Q: What does PW91 give for the platinum palladium fluoride PtPdF₈ (space group C2) (remark: doubtful: it includes the strain energy of another functional's geometry)?
A: The formation energy is -1.2 eV per atom.

Q: What does HSE06@PBE give for KO₃Sb (space group Pnma) (-1.2% biaxial strain in the (100) plane) (remark: doubtful: a single step from semilocal orbitals may not be sound here)?
A: The calculated band gap is 0.6 eV.

Q: What does optB86b-vdW give for ordered Si₀.₅Ge₀.₅ (space group I4̄m2)?
A: The density of states within about 0.2 eV of the Fermi level is 0.372 states/eV per atom and the mean Fermi velocity is 12.89 10⁵ m/s.

Task: estimate the r2SCAN result for Ge₂IrPt₃Si₂ (space group Pm) (+3% biaxial strain in the (001) plane, other dimensions held).
Answer: density of states within about 0.2 eV of the Fermi level 0.291 states/eV per atom

Q: What does HSE06 give for the titanium vanadium oxide TiV₃O₈ (space group Immm)?
A: The net magnetic moment is 0.2 μB per atom.

Q: What does PBE give for the gallium aluminum arsenide Ga₅AlAs₆ (space group Cm)?
A: The shortest distance from Al to its first shell of neighbours is 2.483 Å and the longest distance from Al to its first shell of neighbours is 2.484 Å.

Task: estimate the PBE result for W₅Mo intermetallic (space group Cmmm).
Answer: lattice constant a 3.177 Å, lattice constant b 4.500 Å, lattice constant c 13.50 Å, density 17.46 g/cm³ and mean distance to the nearest neighbour 2.751 Å

Task: estimate the HSE06 result for FeP₂S₆V (space group C2) (+2% biaxial strain in the (001) plane, other dimensions held).
Answer: largest spin moment on one atom 3.494 μB

As measured, TiO2 (P42/mnm) has a volume of 10.39 Å³/atom (300 K, diffraction).
Q: What does rigid-ion Morse (force field) give for TiO2 (space group P6222)?
A: The volume is 19 Å³ per atom.

Q: What does SevenNet-l3i5 (machine-learned potential) give for the cobalt silicide CoSi (space group P6₃/mmc) (started as NiAs type)?
A: The volume is 13 Å³ per atom.

Q: What does PBEsol give for L12 TiCo3 (space group Pm-3m)?
A: The net magnetic moment is 0.6 μB per atom.

Task: estimate the PBEsol result for the magnesium tin oxide MgSnO₃ (space group R3c) (-2% uniaxial strain along [0001]).
Answer: mean transverse strain 0.507 %

Task: estimate the MACE-MPA-0 (machine-learned potential) result for the titanium tungsten oxide TiWO₅ (space group Amm2) (+0.75% biaxial strain in the (100) plane).
Answer: energy relative to the unstrained cell 1.964 meV/atom and mean in-plane stress, positive in tension 3.038 GPa

Task: estimate the LDA result for perovskite CdCsF₃.
Answer: lowest optical phonon at the zone centre (negative if imaginary) 82.93 cm⁻¹ and mean electronic relative permittivity 2.780

Task: estimate the PBEsol result for the sodium magnesium aluminum selenide NaMgAlSe₃ (space group C2/c).
Answer: volume 24 Å³ per atom

Task: estimate the PET-MAD-S 1.6 (machine-learned potential) result for cubic AlLaO₃ (space group Pm3̄m) (+1.5% biaxial strain in the (111) plane).
Answer: lowest optical phonon at the zone centre (negative if imaginary) 127.8 cm⁻¹

Experimentally, RhTi (P4/mmm) has a volume of 14.95 Å³/atom (diffraction).
Task: estimate the PET-OMAD-S (machine-learned potential) result for B2 RhTi (space group Pm3̄m).
Answer: volume 14 Å³ per atom

Q: What does PET-OMat-S (machine-learned potential) give for Ru4GeSi3 (space group R3) (remark: without LO-TO splitting)?
A: The highest zone-center phonon frequency is 420 cm⁻¹.

Q: What does GFN1-xTB (tight binding) give for MoS₂Se₂W (space group P6̄m2) (+1% uniaxial strain along [1-100]) (remark: doubtful: it relaxed to a cell whose proportions differ from the given one's by over 8%)?
A: The mean electron effective mass is 0.82 electron masses.

Task: estimate the PBE result for MnPbO3 (space group R3c) (remark: not the ground state).
Answer: formation energy -1.5 eV per atom

Task: estimate the MACE-MPA-0 (machine-learned potential) result for the tantalum carbide Ta₈C₅ (space group R3̄m) (+3% uniaxial strain along [0001]).
Answer: volume 13 Å³ per atom

Task: estimate the PBE result for a two-dimensional crystal of silver indium iodide AgInI₂ (-0.8% uniaxial strain along a shortest lattice vector) (remark: doubtful).
Answer: lattice constant b 9.336 Å and transverse strain in the plane 0.202 %

Task: estimate the r2SCAN result for W2NbCrN4 (space group P3m1).
Answer: calculated band gap 0.0 eV

Q: What does PET-OMat-S+D3(BJ) (machine-learned potential) give for Cd₆STe₆Zn (space group Cm)?
A: The bulk modulus is 42 GPa.

Q: What does LDA give for MgSi3 (space group P-6m2)?
A: The density of states within about 0.2 eV of the Fermi level is 0.419 states/eV per atom.

Task: estimate the PET-MAD-S 1.6 (machine-learned potential) result for PtHg₂ intermetallic (space group P4/mmm) (+1.5% uniaxial strain along [110]) (remark: without LO-TO splitting).
Answer: highest zone-center phonon frequency 163 cm⁻¹

Task: estimate the PBEsol result for Cd5Al3 (space group Amm2) (-1.5% biaxial strain in the (001) plane, other dimensions held).
Answer: density of states within about 0.2 eV of the Fermi level 0.352 states/eV per atom and mean in-plane stress, positive in tension -2.866 GPa

Task: estimate the RPBE result for the barium aluminum tantalum oxide Ba₂AlTaO₆ (space group P4/mmm) (+2% biaxial strain in the (001) plane) (remark: doubtful).
Answer: hole mass (harmonic mean over directions) 1.396 m_e

Task: estimate the PBEsol result for HfO₈SiTiZr (space group P2) (+2% biaxial strain in the (100) plane) (remark: doubtful).
Answer: mean electron effective mass 1.09 electron masses

Q: What does PBEsol give for ordered Hf₀.₅Ti₀.₅N (space group C2/m) (+3% biaxial strain in the (100) plane)?
A: The density of states within about 0.2 eV of the Fermi level is 0.400 states/eV per atom, the energy relative to the unstrained cell is 28.17 meV/atom and the mean in-plane stress, positive in tension is 14.29 GPa.

Q: What does PBE0 give for portlandite CaH₂O₂ (+0.75% biaxial strain in the (0001) plane)?
A: The calculated band gap is 6.7 eV.

Q: What does r2SCAN give for ordered Ga₀.₆₂₅Al₀.₃₇₅As (space group P3m1) (P3m1 order with 12% unlike pairs) (remark: doubtful: it includes the strain energy of another functional's geometry)?
A: The energy relative to the P3m1 order with 25% unlike pairs is -0.588 meV/atom.